Experimentally, unstrained AlSb (F-43m) has a highest zone-centre phonon of 319 cm⁻¹ (infrared reststrahlen reflectivity).
Q: What does HSE06 hybrid DFT give for zinc-blende aluminium antimonide (+2.25% shear strain between [110] and [001]) (remark: without LO-TO splitting)?
A: The highest Γ-point phonon frequency is 322 1/cm.

Task: estimate the SevenNet-l3i5 (machine-learned potential) result for TaTi₃Si₄ (No. 6) (remark: without LO-TO splitting).
Answer: highest Γ-point phonon frequency 446 1/cm

Task: estimate the DFT (PBEsol) result for MgYAlSi₂ (No. 156) (remark: without LO-TO splitting).
Answer: highest Γ-point phonon frequency 366 1/cm

Q: What does r2SCAN meta-GGA give for Pd5Sn (C2/m) (+3% biaxial strain in the (010) plane, other dimensions held) (remark: without LO-TO splitting)?
A: The highest Γ-point phonon frequency is 174 1/cm.

Task: estimate the DFT (PBEsol) result for PtZn₃ (No. 123) (remark: without LO-TO splitting).
Answer: highest Γ-point phonon frequency 187 1/cm

Q: What does r2SCAN meta-GGA give for Ga₂Al₄P₃N₃ (No. 156) (remark: without LO-TO splitting)?
A: The highest Γ-point phonon frequency is 748 1/cm.

Q: What does HSE06 hybrid DFT give for Nb2Mo (Cmcm) (remark: without LO-TO splitting)?
A: The highest Γ-point phonon frequency is 258 1/cm.

Q: What does PET-OMAD-S (machine-learned potential) give for InGa₅BN₇ (No. 160) (remark: without LO-TO splitting)?
A: The highest Γ-point phonon frequency is 1101 1/cm.